Boltzmann equation in r2SCAN+rVV10 predicts that ordered Mg<sub>0.75</sub>Zn<sub>0.25</sub>Te (I-42m) (temperature: 300) has a κ<sub>l</sub>,avg (300 K, phonon BTE, r2SCAN) of 11.00 W m-1 K-1, a κ<sub>lat</sub> along the lowest-conductivity axis (T = 300 K, BTE, r²SCAN) of 10.84 W m-1 K-1, a ratio of maximum to minimum directional lattice thermal conductivity at 300 K from the Boltzmann transport equation with the r2SCAN functional of 1.02, an average phonon broadening relative to mode frequency at 300 K from the BTE with the r2SCAN functional of 0.95 % and a fractional contribution of intermode tunnelling to κ<sub>ph</sub> at T = 300 K from the phonon Boltzmann equation in r2SCAN of 0.87 %. Boltzmann equation in r2SCAN predicts that FeBi<sub>2</sub>O<sub>6</sub> (P-1) (temperature: 300) (remark: without scattering by spins) has a κ<sub>l</sub>,avg (300 K, phonon BTE, r2SCAN) of 1.75 W m-1 K-1, a lattice thermal conductivity along the least conductive direction at 300 K (r2SCAN) of 1.44 W m-1 K-1 and a κ<sub>ph</sub> anisotropy (most conductive over least conductive direction) at T = 300 K in r2SCAN of 1.41. Boltzmann equation in r2SCAN predicts that ordered Mg<sub>0.8</sub>Zn<sub>0.2</sub>Se (P2<sub>1</sub>) (temperature: 300) has a κ<sub>l</sub>,avg (300 K, phonon BTE, r2SCAN) of 12.37 W m-1 K-1, a κ<sub>lat</sub> along the lowest-conductivity axis (T = 300 K, BTE, r²SCAN) of 11.57 W m-1 K-1, a ratio of maximum to minimum directional lattice thermal conductivity at 300 K from the Boltzmann transport equation with the r2SCAN functional of 1.15, an average phonon broadening relative to mode frequency at 300 K from the BTE with the r2SCAN functional of 0.85 % and a fractional contribution of intermode tunnelling to κ<sub>ph</sub> at T = 300 K from the phonon Boltzmann equation in r2SCAN of 1.57 %. Boltzmann equation in r2SCAN gives Li3VS4 (I-42m) (temperature: 300, grain: 20) a κ<sub>l</sub>,avg (300 K, phonon BTE, r2SCAN) of 4.46 W m-1 K-1, a κ<sub>lat</sub> along the lowest-conductivity axis (T = 300 K, BTE, r²SCAN) of 4.06 W m-1 K-1, a ratio of maximum to minimum directional lattice thermal conductivity at 300 K from the Boltzmann transport equation with the r2SCAN functional of 1.15, an average phonon broadening relative to mode frequency at 300 K from the BTE with the r2SCAN functional of 2.90 %, a fractional contribution of intermode tunnelling to κ<sub>ph</sub> at T = 300 K from the phonon Boltzmann equation in r2SCAN of 3.97 % and an average lattice thermal conductivity at 300 K for a grain size of 20 nm (r2SCAN) of 2.04 W m-1 K-1. Boltzmann equation in r2SCAN+rVV10 gives ordered BeTe<sub>0.75</sub>Se<sub>0.25</sub> (I-42m) (temperature: 300) a κ<sub>l</sub>,avg (300 K, phonon BTE, r2SCAN) of 41.50 W m-1 K-1, a κ<sub>lat</sub> along the lowest-conductivity axis (T = 300 K, BTE, r²SCAN) of 39.99 W m-1 K-1, a ratio of maximum to minimum directional lattice thermal conductivity at 300 K from the Boltzmann transport equation with the r2SCAN functional of 1.06, an average phonon broadening relative to mode frequency at 300 K from the BTE with the r2SCAN functional of 0.25 % and a fractional contribution of intermode tunnelling to κ<sub>ph</sub> at T = 300 K from the phonon Boltzmann equation in r2SCAN of 0.30 %. Boltzmann equation in r2SCAN+rVV10 gives ordered HgSe<sub>0.25</sub>S<sub>0.75</sub> (P3<sub>2</sub>21) (temperature: 300) a κ<sub>l</sub>,avg (300 K, phonon BTE, r2SCAN) of 0.84 W m-1 K-1, a mode-averaged phonon linewidth normalized by frequency at 300 K in r2SCAN with van der Waals corrections of 3.5 % and a proportion of κ<sub>lat</sub> due to interband phonon tunnelling at 300 K (r2SCAN with vdW interactions) of 19.02 %. Boltzmann equation in r2SCAN predicts that PbTi2O6 (Pbcn) (temperature: 300) has a κ<sub>l</sub>,avg (300 K, phonon BTE, r2SCAN) of 3.96 W m-1 K-1, a lattice thermal conductivity along the least conductive direction at 300 K (r2SCAN) of 3.09 W m-1 K-1, a ratio of maximum to minimum directional lattice thermal conductivity at 300 K from the Boltzmann transport equation with the r2SCAN functional of 1.47, an average phonon broadening relative to mode frequency at 300 K from the BTE with the r2SCAN functional of 2.74 % and a fractional contribution of intermode tunnelling to κ<sub>ph</sub> at T = 300 K from the phonon Boltzmann equation in r2SCAN of 18.64 %. Boltzmann equation in r2SCAN gives brownmillerite In<sub>2</sub>Ba<sub>2</sub>O<sub>5</sub> (temperature: 300, grain: 5) a κ<sub>l</sub>,avg (300 K, phonon BTE, r2SCAN) of 2.77 W m-1 K-1, a κ<sub>lat</sub> along the lowest-conductivity axis (T = 300 K, BTE, r²SCAN) of 2.63 W m-1 K-1, a ratio of maximum to minimum directional lattice thermal conductivity at 300 K from the Boltzmann transport equation with the r2SCAN functional of 1.12, an average phonon broadening relative to mode frequency at 300 K from the BTE with the r2SCAN functional of 3.31 %, a fractional contribution of intermode tunnelling to κ<sub>ph</sub> at T = 300 K from the phonon Boltzmann equation in r2SCAN of 13.36 % and a r2SCAN-BTE mean phonon thermal conductivity κ<sub>ph</sub> at 300 K with 5 nm grains of 0.980 W m-1 K-1. Boltzmann equation in r2SCAN gives SnCu<sub>2</sub>Se<sub>2</sub>S (Cc) (temperature: 300) (remark: without scattering by electrons) a κ<sub>l</sub>,avg (300 K, phonon BTE, r2SCAN) of 6.30 W m-1 K-1, a lattice thermal conductivity along the least conductive direction at 300 K (r2SCAN) of 6.03 W m-1 K-1 and a κ<sub>ph</sub> anisotropy (most conductive over least conductive direction) at T = 300 K in r2SCAN of 1.11. Boltzmann equation in r2SCAN predicts that Mg2ZnTe3 (Cmc21) (temperature: 300, grain: 50) has a κ<sub>l</sub>,avg (300 K, phonon BTE, r2SCAN) of 10.14 W m-1 K-1, a κ<sub>lat</sub> along the lowest-conductivity axis (T = 300 K, BTE, r²SCAN) of 9.20 W m-1 K-1, a ratio of maximum to minimum directional lattice thermal conductivity at 300 K from the Boltzmann transport equation with the r2SCAN functional of 1.24, an average phonon broadening relative to mode frequency at 300 K from the BTE with the r2SCAN functional of 0.99 %, a fractional contribution of intermode tunnelling to κ<sub>ph</sub> at T = 300 K from the phonon Boltzmann equation in r2SCAN of 0.80 % and an average lattice thermal conductivity at 300 K for a grain size of 50 nm (r2SCAN) of 3.1 W m-1 K-1. Boltzmann equation in r2SCAN+rVV10 gives InGeTe<sub>3</sub> (R-3) (temperature: 300) a κ<sub>l</sub>,avg (300 K, phonon BTE, r2SCAN) of 1.78 W m-1 K-1, a κ<sub>lat</sub> along the lowest-conductivity axis (T = 300 K, BTE, r²SCAN) of 0.72 W m-1 K-1, a κ<sub>L</sub>,max/κ<sub>L</sub>,min (r2SCAN+vdW, 300 K) of 3.21, a mode-averaged phonon linewidth normalized by frequency at 300 K in r2SCAN with van der Waals corrections of 2.7 % and a fractional contribution of intermode tunnelling to κ<sub>ph</sub> at T = 300 K from the phonon Boltzmann equation in r2SCAN of 5.69 %. When it is measured, the thermal conductivity is 0.75 W/(m K) (polycrystal, 95% dense, 295 K, laser flash).